{"compound": "cubic Pr2O3(111) surface", "space_group": "Ia-3", "method": "r²SCAN", "remark": "4f levels left out", "E_vac − E_VBM [eV]": 5.23}
{"compound": "monoclinic SrTeO3(001) surface", "space_group": "P2_1/c", "method": "band alignment in G0W0 (on r2SCAN's bands)", "IP (G0W0) [eV]": 6.74, "E_vac − E_CBM (G_0W_0) [eV]": 0.81}
{"compound": "monoclinic GeNb2O7", "space_group": "C2", "method": "r²SCAN", "total magnetic moment per atom [μB per atom]": 0.00}
{"compound": "Ti2Pt3AuAl14", "space_group": "I4/mmm", "method": "r²SCAN", "volume per atom [Å3/atom]": 16.7}
{"compound": "minium (Pb3O4)", "method": "r²SCAN", "volume per atom [Å3/atom]": 18.8, "experimental value": "volume 18.20 Å³/atom (293 K, diffraction)"}
{"compound": "GeAs2O5", "space_group": "P21", "system": "(102) surface", "method": "r²SCAN", "remark": "perhaps lowered by a distortion", "surface formation energy [J/m²]": 0.08}
{"compound": "triclinic Na8Al6HSi6O26Br", "space_group": "P1", "method": "HSE06", "calculated VBM–CBM gap [eV]": 4.85}
{"compound": "rhombohedral Ca2BiI", "space_group": "R-3m", "method": "derived from a search for surface states (r2SCAN+rVV10)", "remark": "may differ on a face or cut of like energy; a narrow gap among heavy atoms, without spin-orbit coupling", "surface band gap as a percentage of the bulk gap at the semi-local level [%]": 100}
{"compound": "Hf2O3Se", "space_group": "P21/c", "method": "HSE06", "calculated VBM–CBM gap [eV]": 2.69}
{"compound": "orthorhombic ZnTcO3F3", "space_group": "Pmn2_1", "method": "HSE06", "calculated VBM–CBM gap [eV]": 3.93}
{"compound": "GaSiAsTe2", "space_group": "Cc", "method": "HSE06", "total magnetic moment per atom [μB per atom]": 0.00}
{"compound": "tetragonal NaLaBe4N4", "space_group": "I422", "method": "HSE06", "calculated lowest direct bandgap [eV]": 3.00, "calculated energy gap including spin-orbit interaction [eV]": 2.90, "calculated density [g/cm³]": 3.84, "formation energy with respect to competing phases [meV atom⁻¹]": 33}
{"compound": "trigonal K3Hf6N8", "space_group": "P-31m", "method": "r²SCAN", "total magnetic moment per atom [μB per atom]": 0.00}
{"compound": "CuAlBPN4", "space_group": "I-4", "method": "r²SCAN", "calculated density [g/cm³]": 4.56, "formation energy with respect to competing phases [meV atom⁻¹]": 132, "cohesive energy of the solid [eV/atom]": 5.31}
{"compound": "4H-InN(0001) surface", "space_group": "P6_3mc", "method": "r2SCAN+rVV10", "surface formation energy [J/m²]": 2.32}
{"compound": "CaMgCl4", "space_group": "I41/a", "method": "HSE06", "calculated VBM–CBM gap [eV]": 6.73}
{"compound": "tetragonal Na4Ag2VCl8", "space_group": "I4/mmm", "method": "r2SCAN+rVV10", "remark": "the magnetic order is undecided", "total magnetic moment per atom [μB per atom]": 0.00}
{"compound": "C14 ScFe2", "space_group": "P6_3/mmc", "method": "the RPA on formation and cohesion (on r2SCAN's orbitals)", "ΔE_f^RPA [eV/atom]": -0.19, "RPA cohesive energy [eV/atom]": 4.32}
{"compound": "YWO4", "space_group": "P-1", "system": "(-111) surface", "method": "r²SCAN", "surface formation energy [J/m²]": 0.73}
{"compound": "tetragonal Nd2MgGe2", "space_group": "P4/mbm", "method": "r²SCAN", "volume per atom [Å3/atom]": 24.5}
{"compound": "trigonal Sr2SF2", "space_group": "P-3m1", "method": "r2SCAN+rVV10", "calculated density [g/cm³]": 3.99, "formation energy with respect to competing phases [meV atom⁻¹]": 28, "cohesive energy of the solid [eV/atom]": 5.29}
{"compound": "orthorhombic HfPtSi", "space_group": "Pnma", "method": "r²SCAN", "enthalpy of formation [eV/atom]": -1.16}
{"compound": "hexagonal YTaN2(0001) surface", "space_group": "P6_3/mmc", "method": "r²SCAN", "surface formation energy [J/m²]": 2.55}
{"compound": "monoclinic Ca2BeZn3P4(001) surface", "space_group": "P2_1/m", "method": "the study of adsorption in HSE06 (starting from r2SCAN's structures)", "adsorption energy E_ads of CO calculated with the HSE06 hybrid functional [eV]": -0.63}